ScInGa2O6 (space group P-3m1) / SevenNet-l3i5 (machine-learned potential) / bulk elastic modulus: 171 GPa
cubic BaZrO3, 4 GPa / r²SCAN / bulk elastic modulus: 181 GPa
Ge2V3C3Sn2 (space group P3m1) / MACE-MPA-0 (machine-learned potential) / bulk elastic modulus: 93 GPa
δ-TiN / GGA-PBEsol / bulk elastic modulus: 303 GPa; vs measured: bulk modulus = 325 GPa (cubic)
SnC (space group No. 186) / GGA-PBEsol / bulk elastic modulus: 135 GPa
ordered Sn0.25Si0.75 (space group No. 156) / r²SCAN / bulk elastic modulus: 77 GPa
TiVGeSi3 (space group No. 5) / SevenNet-l3i5 (machine-learned potential) / bulk elastic modulus: 151 GPa
RhNi2Al3 (space group No. 164) / SevenNet-l3i5 (machine-learned potential) / bulk elastic modulus: 165 GPa
Hf3Si3N8 (space group R3) / PET-OMat-S (machine-learned potential) / bulk elastic modulus: 162 GPa
Y3Sc2InAs6 (space group No. 156) / r²SCAN / bulk elastic modulus: 83 GPa
Hf2Y (space group No. 166) / PET-MAD-S 1.6 (machine-learned potential) / bulk elastic modulus: 61 GPa
SnPbSi (space group No. 8) / PET-OMAD-S (machine-learned potential) / bulk elastic modulus: 44 GPa
Fe3TeO6 (space group No. 146) / CHGNet 0.3.0 (machine-learned potential) / bulk elastic modulus: 110 GPa
Ca2AuAlO4 (space group No. 123) / MACE-MPA-0 (machine-learned potential) / bulk elastic modulus: 116 GPa
Cu3Sb2 (space group No. 224) / GGA-PBEsol / bulk elastic modulus: 80 GPa
PbSnSSe (space group No. 160) / GGA-PBEsol / bulk elastic modulus: 57 GPa
rutile HfO2 (space group No. 136) / r²SCAN / bulk elastic modulus: 236 GPa; vs measured: HfO2 (PbCl2 type, Pnma): bulk modulus = 340 GPa
SnGe2O6 (space group No. 5) / MACE-MPA-0 (machine-learned potential) / bulk elastic modulus: 26 GPa
B2 CsF / LDA / bulk elastic modulus: 42 GPa; vs measured: CsF (Fm-3m): bulk modulus = 25 GPa (295 K, average of room-temperature measurements in Landolt-Börnstein)
TaMoN (space group No. 160) / PET-OMAD-S (machine-learned potential) / bulk elastic modulus: 292 GPa
LaCd (space group No. 221), using the LaZn cell parameters / r2SCAN+rVV10 / bulk elastic modulus: 82 GPa
ordered Ga0.5Al0.5As0.5Sb0.5 (space group No. 25) / LDA / bulk elastic modulus: 64 GPa
CuAu-ordered Ga0.5Al0.5As (space group No. 115) / r2SCAN+rVV10 / bulk elastic modulus: 76 GPa
cubic CaTiO3 / revTPSS / bulk elastic modulus: 183 GPa; vs measured: CaTiO3 (orthorhombic perovskite, Pnma): bulk modulus = 181 GPa (300 K, high-pressure XRD equation of state)
L21 AuAgZn2 / r2SCAN+D3(BJ) / bulk elastic modulus: 133 GPa
ReFeB8 (space group No. 12) / PET-OMat-S (machine-learned potential) / bulk elastic modulus: 269 GPa
Ti2TaNbN4 (space group Pmm2) / SevenNet-0 (machine-learned potential) / bulk elastic modulus: 311 GPa
WTaAl10 (space group No. 149) / EAM (force field) / bulk elastic modulus: 70 GPa
B3 MgTe / r²SCAN / bulk elastic modulus: 38 GPa
ordered TiTa0.5Nb0.5Co4 (space group No. 156) / PET-OMat-S (machine-learned potential) / bulk elastic modulus: 188 GPa
CdPbSe2 (space group No. 166) / MACE-MPA-0 (machine-learned potential) / bulk elastic modulus: 49 GPa
YLuScAlO6 (space group No. 146) / MACE-MPA-0 (machine-learned potential) / bulk elastic modulus: 168 GPa